compound, symmetry, case, functional, result, expt.
HgTe, P3221, -, PBE+D3(BJ), volume 30.2 Å³ per atom, HgTe (F-43m): volume = 33.85 Å³/atom (diffraction)
orthorhombic PZT 50/50, Amm2, +2% [100] uniaxial strain, PBEsol+U, calculated smallest direct gap 2.152 eV, -
cubic CoNi3W8, Pm-3m, -, r2SCAN, density of states within about 0.4 eV of the Fermi level 0.985 states/eV per atom; spin polarisation near the Fermi level -10.32 %; largest spin moment on one atom 1.446 μB, -
hcp copper, P63/mmc, biaxially strained by +2% in the (0001) plane, LDA, "density of states within about 0.2 eV of the Fermi level 0.314 states/eV per atom; mean Fermi velocity 10.09 10⁵ m/s; mean in-plane stress, positive in tension 6.071 GPa", -